Calculated properties

PET-MAD, harmonic, on a structure that the potential relaxed and DFT didn't predicts that Y₂Ba₂S₅ (P2₁/m) has a lowest zone-center optical phonon frequency (MLIP, imaginary shown as negative) of 42 cm⁻¹, a MLIP highest zone-center phonon frequency without the non-analytical correction of 319 cm⁻¹, a lowest phonon frequency at cell-doubling wavevectors from a machine-learning potential (negative if imaginary) of 20 cm⁻¹, a largest imaginary phonon frequency from a machine-learning potential (given as negative, 0 if none) of 0 cm⁻¹, an upper limit of the phonon spectrum predicted by an ML potential of 331 cm⁻¹ and a mean phonon frequency ⟨ω⟩ (MLIP) of 166 cm⁻¹.
DFT-r2SCAN gives A15 niobium-germanium (no spin) a volume per atom of 17.1 Å3/atom. In experiments on Nb3Ge (Pm-3n), the volume is 17.25 Å³/atom (diffraction).
DFT-r2SCAN gives MnTe (manganese telluride) (F4̄3m) an incompressibility of 40 GPa. In the lab, MnTe (F-43m) shows a bulk modulus of 37 GPa (film, from Brillouin-scattering elastic constants).
DFT-r2SCAN predicts that Pd₃Ni₂ (I4/mmm) has a formation energy per atom of 0.01 eV atom⁻¹.
r2SCAN+U predicts that CoBiBa₂O₅ (P1) has a calculated energy gap of 1.10 eV.
DFT-r2SCAN gives SnGa₂ZnN₄ (Pmn2₁) a formation energy per atom of -0.36 eV atom⁻¹.
DFT-r2SCAN predicts that Cu₃SiO₃ (P1) has a site magnetic moment (max.) of 0.60 Bohr magnetons, a saturation magnetisation μ_0M_s of 0.00 T and a modulus of the electron spin polarization P(EF) of 2 %.
DFT-r2SCAN gives Y₂Ca₃Sb₄ (C222₁) a magnetic moment of 0.00 μ_B/atom.
DFT-r2SCAN predicts that BiVO₄ (BVO) (Cmce) has a volume per atom of 11.8 Å3/atom. Measurements on BiVO4 (Pbcn) find a volume of 13.46 Å³/atom (diffraction).
DFT-r2SCAN gives Fe₄Nb₇Ge₂ (C2/m) a magnetic moment of 0.00 μ_B/atom.
DFT-r2SCAN predicts that Ga₂ScN₃ (Imm2) has a crystal density of 5.48 g cm⁻³, an energy relative to the most stable decomposition products of 33 meV per atom and a cohesive energy per atom of 5.14 eV atom⁻¹.
r2SCAN+U gives ZrNi₂O₄ (P4₁) a crystal density of 5.59 g cm⁻³ and an energy relative to the most stable decomposition products of 158 meV per atom.